DFT results

When stannite Cu2GeS4Zn (I-42m, no. 121) is calculated with the study of doping limits (r²SCAN, against HSE06's band edges), the n-type Fermi-level limit below EC is 0.80 eV and the VBM-referenced Fermi energy at the hole-doping limit is 0.21 eV.
We ran r²SCAN+rVV10 on orthorhombic GeS2 and found that its bulk modulus B is 23 GPa. In the lab, GeS2 (amorphous) shows a bulk modulus of 13.5 GPa.
When Sr5GeSb2 (Pnma) is calculated with r²SCAN+rVV10, the shear modulus of elasticity is 21 GPa and the modulus of elasticity is 52 GPa.
We ran r2SCAN on Ge6Mn6Sc (P6/mmm, no. 191) and found that its average formation energy E_f for a vacancy set is 1.84 eV.
When DyHI2 (P63/mmc, no. 194) is calculated with HSE06 (remark: 4f levels left out), the calculated band gap is 3.65 eV.
We ran the study of a defect (r²SCAN, against HSE06's band edges) on a Ru-for-Mo substitution (Ru_Mo) in Cu4Mo5O17 (P-1, no. 2) and found that its defect formation energy for a midgap Fermi level, minimized over the allowed atomic chemical potentials is 1.58 eV.
We ran r2SCAN on BiMgO3 (R3, no. 146) and found that its bulk modulus B is 123 GPa.
We ran r²SCAN+rVV10 on BiScSe3 (P21/m, no. 11) and found that its shear modulus of elasticity is 20 GPa and its modulus of elasticity is 50 GPa.
We ran DD-RSH-CAM with spin-orbit coupling on Cu3VO4 (I-42m) and found that its calculated band gap is 2.37 eV. Experimentally, it has an optical gap of 1.17 eV (roughly, at an unstated temperature, by diffuse reflectance, on a powder).
We ran r²SCAN+rVV10 on wurtz-stannite Ag2CdS4Si and found that its net magnetic moment μ is 0.00 μB/atom.
When the (100) surface of RbCuTe2 (P21/c) is calculated with r²SCAN+rVV10, the surface energy is 0.25 J/m2.
When AgHC2O2 (P21/c) is calculated with r²SCAN+rVV10, the net magnetic moment μ is 0.00 μB/atom.
We ran HSE06 on InSbTe3 (R3m, no. 160) and found that its calculated smallest direct gap is 0.67 eV.
When Sr2IrAl (Amm2) is calculated with RPA on RPBE's orbitals, for r²SCAN's lowest face, the E_surf (RPA) is 0.47 J/m2.
When the (012) surface of Sc4PS2 (Cmcm) is calculated with r²SCAN+rVV10, the surface energy is 1.21 J/m2.
When La8Ir8O23(CO) (P1) (no spin) is calculated with r2SCAN, the V/N is 12.7 Å3/atom.
We ran r2SCAN on Hf4Os5Ta (P4/mmm, no. 123) and found that its shear modulus of elasticity is 122 GPa and its modulus of elasticity is 314 GPa.
When an AlCo7(110) slab (Fm-3m, no. 225) is calculated with r2SCAN, the surface energy is 2.62 J/m2.
When Cd8Hg3MnTe12 (P1, no. 1) (element: Mn) is calculated with a learned potential, harmonic, on a structure that the potential relaxed and DFT didn't, the lowest Γ-point optical phonon frequency from a machine-learned potential (negative if imaginary) is 24 cm⁻¹, the MLIP highest zone-center phonon frequency without the non-analytical correction is 190 cm⁻¹, the lowest vibrational wavenumber among modes that double the unit cell (machine-learned force field, negative when imaginary) is 20 cm⁻¹, the most negative phonon frequency (MLIP, 0 if no imaginary modes) is 0 cm⁻¹, the maximum phonon frequency (machine-learning potential) is 194 cm⁻¹ and the ⟨ωph⟩ (ML potential) is 102 cm⁻¹.
We ran DD-RSH-CAM with spin-orbit coupling on Cd3Zn2TeSe4 (Imm2) and found that its calculated band gap is 1.63 eV.
When the (130) surface of YPdCu (Cmcm) is calculated with r2SCAN, the H adsorption energy (r2SCAN) is -0.53 eV, the ΔE_CO* (r2SCAN) is -1.26 eV and the r2SCAN adsorption energy of H relative to that of CO is 0.73 eV.
We ran r²SCAN+rVV10 on a neutral I vacancy in Rb2AgAu3I8 (C2/c) (I-rich) and found that its formation energy E_f is 1.02 eV.
When Ag2CdSnTe4 (I-42m, no. 121) is calculated with HSE06, the calculated smallest direct gap is 0.61 eV, the calculated electronic band gap Eg with SOC included is 0.37 eV, the crystallographic density Dx is 5.83 g/cm3 and the energy above the convex hull of competing phases is -5 meV atom⁻¹.
When a CaO8Zn7(10-10) slab (P3m1, no. 156) is calculated with r2SCAN, the surface energy is 0.94 J/m2.